DFT results

crystal  symmetry  functional  volume [Å³/atom]  lab value
orthorhombic HfGeTe4  Cmc21  r2SCAN+D4  30  volume = 29.03 Å³/atom (290 K, diffraction)
tetragonal RbCoBr3  I4/mcm  r2SCAN+rVV10  27  -
rhombohedral Cs2AcTe2  R-3m  optB86b-vdW  55  -
ilmenite-type zinc metasilicate  R-3  r2SCANh  9  ZnSiO3 (C2/c): volume = 11.05 Å³/atom (diffraction)
orthorhombic CaNiIn4  Cmcm  r²SCAN  22  volume = 22.13 Å³/atom (diffraction)
monoclinic RbAu2TaSe4  P2  r²SCAN  32  -
rhombohedral KN3 (potassium azide)  R-3m  r2SCAN+rVV10  16  KN3 (I4/mcm): volume = 16.62 Å³/atom (diffraction)
rhombohedral K3La5As6  R3  r2SCAN+rVV10  29  -
tetragonal PbTe2F10  P-4m2  r²SCAN  16  -
hexagonal Ce2Os9B6  P6/mmm  GGA-PBE  14  -
tetragonal ZnTiN2 (zinc titanium nitride)  I41/amd  r²SCAN  10  -
Mn2Be3Si  P63/mmc  GGA-PBE  9  -